First-principles data

| Formula | Symmetry | System | Functional | Result | measured |
|---|---|---|---|---|---|
| rhombohedral perovskite AlLaO3 | - | - | HSE | E_f -3.4 eV atom⁻¹ | formation enthalpy -3588 kJ/mol for La2Al2O6 (298 K) |
| rhombohedral WLi2O4 | R-3 | - | HSE | computed smallest direct band-gap energy Eg,dir 6.94 eV | - |
| mixed-valence perovskite AuCsCl3 | - | - | GGA-PBEsol | computed electronic band gap 0.6 eV | - |
| hexagonal ordered Mg0.75Cd0.25 | P6_3/mmc | - | AM05 | cell volume per atom 21 Å^3/atom | - |
| orthorhombic InGdBa2Te5 | Cmc2_1 | geometry: r2SCAN-rVV10 | r2SCANh | computed smallest direct band-gap energy Eg,dir 1.52 eV | - |
| monoclinic Rb2CO3 | P2_1/c | - | GGA-PBE | cell volume per atom 19 Å^3/atom | volume 17.97 Å³/atom (diffraction) |
| hexagonal Ga3Ce3Ge2O10S3 | P-62c | - | LAK | E_f -2.4 eV atom⁻¹ | - |
| gamma′-AlNi3 | - | - | vdW-DF3-opt2 | elastic stiffness constant C33 259 GPa; elastic stiffness constant C44 133 GPa; elastic stiffness constant C66 133 GPa | C44 124 GPa (single crystal) |
| triclinic MnCu6La4S10 | P-1 | - | r2SCANh | computed smallest direct band-gap energy Eg,dir 2.44 eV | - |
| calcite-type ZnCO3 | - | - | SCAN | elastic stiffness constant C33 173 GPa; elastic stiffness constant C44 46.8 GPa; elastic stiffness constant C66 74.4 GPa | - |
| monoclinic Mn3Sm2Sb4S12 | C2/m | - | LAK | cell volume per atom 24 Å^3/atom | volume 22.05 Å³/atom (293 K, diffraction) |
| Nb4AlC3 | P63/mmc | - | r²SCAN | binding energy per atom relative to free atoms 7.16 eV atom⁻¹ | - |